With DFT-LDA, we obtain for hexagonal TaW3Se8 (space group P-6m2) a theoretical band gap of 0.00 eV.
Calculations on hexagonal InSn (space group P-6m2) with HSE06 hybrid DFT yield a theoretical band gap of 0.00 eV. Experimentally, InSn (phase not stated) has a band gap of 0 eV (a metal, no gap).
Calculations on triclinic C6H12Se2 (space group P-1) with r2SCAN+D3(BJ) yield a theoretical band gap of 1.95 eV.
With r2SCANh, we obtain for InGa3Al4As8 (space group C2) (at 1.5 GPa) a theoretical band gap of 1.80 eV.
Calculations on rhombohedral TmInTe2 (space group R-3m) with DFT (PBEsol) yield a theoretical band gap of 0.00 eV.
With PBEsol+DMFT, we obtain for cubic MgNi2 (space group Fd-3m) a theoretical band gap of 0.00 eV.
With DFT-LDA, we obtain for cubic BaMgYTaO6 (space group F-43m) (on the lattice of BaMgLaTaO6) a theoretical band gap of 2.99 eV.
With HSE06 hybrid DFT, we obtain for Sr2Ni2SnSi3 (space group Cm) a theoretical band gap of 0.00 eV.
With MS2, we obtain for tetragonal YBa2Ag3O6 (space group P4/mmm) (at 16 GPa) a theoretical band gap of 0.00 eV.
With PBEsol+DMFT, we obtain for trigonal ordered CoAl0.5In0.5 (space group P-3m1) a theoretical band gap of 0.00 eV.
Calculations on tetragonal NpSn3 (space group P4/mmm) with MGGAC yield a theoretical band gap of 0.00 eV. In experiments on NpSn3 (Pm-3m), the band gap is 0 eV (a metal, no gap).
Calculations on cubic Fe8Co4SnGe3 (space group P-43m) with HISS yield a theoretical band gap of 0.00 eV.